C9H10ClNO2 (P-1): calculated and measured properties

Volume
- calculated, r2SCAN+rVV10: 9.5 Å³/atom
- measured: 9.97 Å³/atom (120 K, diffraction)